First-principles data

| Compound | Space group | Theory | Debye temperature (elastic) [K] | observed |
|---|---|---|---|---|
| TiCu2Ge | P4/mmm | HSE06 | 382.2 | - |
| Pb2TeCl2 | P-3m1 | WC | 147.8 | - |
| rhombohedral BaCa2SeO6 | R-3 | PBEsol | 429.2 | - |
| tetragonal HfTi2Au | P4/mmm | HSE06 | 318.7 | - |
| MoGe | P4/nmm | PBEsol | 499.0 | - |
| tetragonal MgTiIrPt | I-4m2 | PBEsol | 363.3 | - |
| trigonal TiSiC2 | P3m1 | N12 | 680.3 | - |
| tetragonal TaCu2Al | P4mm | PBEsol | 361.3 | - |
| trigonal Sc2InGaO6 | P-3m1 | PBEsol | 435.1 | - |
| tetragonal NbPdSi | I4mm | PBEsol | 362.8 | - |
| monoclinic InSbTe4 | C2/m | PBEsol | 125.9 | - |
| orthorhombic SrCu2GaSn | Imm2 | PBEsol | 264.8 | - |
| In3GaAs3Sb | Pm | PBEsol | 235.6 | - |
| rhombohedral HfNb3O6 | R-3 | PBEsol | 438.8 | - |
| monoclinic BaMoO4 | P2_1/m | PBEsol | 229.8 | BaMoO4 (I41/a): Debye temperature 295 K (calorimetric, relaxation calorimetry at very low temperatures) |
| rhombohedral Ag3SF | R3 | PBEsol | 180.1 | - |
| tetragonal Cu4HfTe4 | I-42m | PBEsol | 232.0 | - |
| TaV2Ga | P4/mmm | PBEsol | 400.4 | - |
| monoclinic K5AuI4 | C2/m | PBEsol | 123.6 | - |
| orthorhombic Sn2GeSi5 | Cmm2 | PBEsol | 384.8 | - |
| In2Sc3P4N | Cm | PET-OMAD-S (machine-learned potential) | 322.1 | - |
| NaInZrF6 | P312 | PBEsol | 188.6 | - |
| monoclinic Ga3BNAs3 | Cm | PBEsol | 369.0 | - |
| orthorhombic Nb5V | Cmmm | PBEsol | 238.2 | - |
| monoclinic Nb2Mo4IrGa | Pm | PBEsol | 389.7 | - |
| LaAuGa2 | R-3m | PBEsol | 245.6 | - |
| monoclinic HfSiP2 | Pm | PBEsol | 476.1 | - |
| orthorhombic NbMo2C | Cmcm | PBEsol | 508.6 | - |
| rhombohedral SrPtSi2 | R-3m | PBEsol | 258.3 | - |
| triclinic MgHgIn2F10 | P-1 | r2SCAN | 238.7 | - |
| rhombohedral ZnAlSbTe | R3m | PBEsol | 250.4 | - |
| PbTiTeO6 | P312 | PBEsol | 360.9 | - |